First-principles data

Task: estimate the DFT (r2SCAN) result for Ba2O9PbSn3 in P4/mmm (under 2.5 GPa).
Answer: change in volume -1.474 %

Q: What does DFT-PBEsol give for Hf2N3V in C2/m?
A: The volume is 10.4 Å³ per atom.

Task: estimate the DFT-PBEsol result for ordered Mg0.25Zn0.75O in Pm (shear strain of +0.75% between the [001] and [100] directions).
Answer: mean distance to the nearest neighbour 1.971 Å, shortest distance from O to its first shell of neighbours 1.960 Å and longest distance from O to its first shell of neighbours 1.991 Å

Q: What does DFT (LDA) give for GaIn3S2Se2 in P3m1 (-1.5% (0001) biaxial strain)?
A: The computed band gap is 0.71 eV.

Task: estimate the LDA (VWN) result for CGeSi2 in P-4m2 (+2% equibiaxial strain in (001), other strain components zero).
Answer: density of states within about 0.2 eV of the Fermi level 0.168 states/eV per atom

Q: What does MACE-MPA-0 (machine-learned potential) give for Ba3NbO7Rh in I4mm (+2.4% equibiaxial strain in (100), other strain components zero)?
A: The energy relative to the unstrained cell is 12.90 meV/atom and the mean in-plane stress, positive in tension is 5.098 GPa.

Q: What does PET-OMat-S+D3(BJ) (machine-learned potential) give for YNbO4 in P2/c (-1.5% biaxial strain in the (010) plane)?
A: The energy relative to the unstrained cell is 5.726 meV/atom and the mean in-plane stress, positive in tension is -5.049 GPa.

Q: What does PET-OMat-S (machine-learned potential) give for As4GeMgSi2 in I-4?
A: The energy of formation is -0.05 eV per atom.

Task: estimate the DFT-PBE result for AlCuTe2 in R3m.
Answer: energy of formation -0.21 eV per atom

Q: What does DFT-PBEsol give for HfMoS5 in Pmn21 (lattice parameters set to TiMoS5 values)?
A: The density of states within about 0.4 eV of the Fermi level is 0.460 states/eV per atom.

Q: What does MACE-MPA-0+D3(BJ) (machine-learned potential) give for cubic BaO3Zr (+2% (110) biaxial strain)?
A: The energy relative to the unstrained cell is 10.66 meV/atom and the mean in-plane stress, positive in tension is 5.452 GPa.

Q: What does PET-OMat-S (machine-learned potential) give for CGe2Si3 in Cm (+2% (010) biaxial strain)?
A: The energy relative to the unstrained cell is 8.673 meV/atom and the mean in-plane stress, positive in tension is 3.902 GPa.

Q: What does DFT (LDA) give for NbO6Sr2Y in P4/mmm (remark: doubtful: it includes the strain energy of another functional's geometry)?
A: The energy of formation is -3.48 eV per atom.

Task: estimate the DFT-PBEsol result for Br10CoY6 in P-1 (uniaxial strain ∥ [100]: -3%, transverse dimensions constant).
Answer: largest spin moment on one atom 0.128 μB, energy relative to the unstrained cell 4.232 meV/atom and uniaxial stress, positive in tension -1.446 GPa

Task: estimate the PET-MAD-S 1.6 (machine-learned potential) result for MoW2 in P-3m1 (+3% equibiaxial strain in (0001), other strain components zero) (remark: without LO-TO splitting).
Answer: top optical phonon 175 cm⁻¹

Task: estimate the DFT (LDA) result for Ta2V2GeSi7 in Imm2 (remark: doubtful: it includes the strain energy of another functional's geometry).
Answer: energy of formation -0.42 eV per atom

Task: estimate the DFT-PBE result for hexagonal Si2Ta (+3% uniaxial strain parallel to [1-100]).
Answer: density of states within about 0.2 eV of the Fermi level 0.340 states/eV per atom

Q: What does rev-vdW-DF2 give for 1T-HfSe2?
A: The density is 7.495 g/cm³, the mean distance to the nearest neighbour is 2.674 Å, the lattice constant a is 3.734 Å, the lattice constant c is 6.171 Å and the mean distance from the Hf site to its 6 nearest neighbours is 2.674 Å.
As measured, it has a density of 7.46 g/cm³ and a = 3.744 Å (CdI2 type).

Q: What does DFT (r2SCAN) give for AsBiN2Sr6 in Fm-3m?
A: The bulk modulus is 50 GPa.

Task: estimate the DFT (r2SCAN) result for ordered Mg0.5Cd0.5S in R-3m (under 12 GPa).
Answer: volume 16.9 Å³ per atom

Q: What does DFT-PBE give for Ga2KSb2Y in Pmm2 (under 3 GPa)?
A: The lattice constant a is 3.979 Å, the lattice constant b is 4.248 Å, the lattice constant c is 9.480 Å, the density is 5.295 g/cm³ and the mean distance to the nearest neighbour is 2.850 Å.

Q: What does GFN1-xTB (tight binding) give for B2NP in P-6m2 (under 1.5 GPa) (remark: doubtful: it relaxed to a cell whose proportions differ from the given one's by over 8%)?
A: The mean electron mass is 0.92 electron masses.

Task: estimate the revPBE result for Ga2LuO6Sc in P-3m1.
Answer: computed smallest direct gap 2.869 eV

Task: estimate the GFN1-xTB (tight binding) result for LiPt7 in Fm-3m (lattice parameters set to Pt7Cu values).
Answer: longitudinal speed of sound in a polycrystal 3.008 km/s, transverse speed of sound in a polycrystal 0.991 km/s and elastic Debye temperature 131.1 K

Q: What does revPBE give for NiCoO2 in R-3m (on the lattice of PtCoO2)?
A: The mean Fermi velocity is 1.471 10⁵ m/s and the largest spin moment on one atom is 0.819 μB.

Task: estimate the PET-OMat-S (machine-learned potential) result for cubic double perovskite La2MnCoO6 in Fm-3m.
Answer: longitudinal speed of sound in a polycrystal 6.146 km/s, transverse speed of sound in a polycrystal 2.976 km/s and elastic Debye temperature 435.9 K

Task: estimate the WC result for a two-dimensional crystal of S2V (lattice parameters set to VSe2 values).
Answer: computed band gap 0.00 eV

Q: What does SevenNet-l3i5 (machine-learned potential) give for Ge2O6SnTi in P4/mmm?
A: The energy of formation is -1.44 eV per atom.

Q: What does DFT (r2SCAN) give for LaNaO6Zr2 in P4/mmm?
A: The mean electron mass is 0.63 electron masses.

Task: estimate the DFT (LDA) result for layered CoLiO2.
Answer: volume 7.6 Å³ per atom
In the lab, it shows a volume of 8.04 Å³/atom (298 K, diffraction).

Task: estimate the PBE+D3(BJ) result for ordered TiCl1.5I1.5 in Amm2 (+1% uniaxial strain parallel to [100]).
Answer: net moment 0.04 μB per atom

Task: estimate the RPBE result for Fe4SrZr in F-43m (ferromagnetically ordered) (remark: doubtful: it includes the strain energy of another functional's geometry).
Answer: energy of formation 0.27 eV per atom